First-principles data

When rock-salt ClNa is calculated with DFT-PBE, the V/N is 23 A^3/atom. In experiments on it, the volume is 22.19 Å³/atom (diffraction).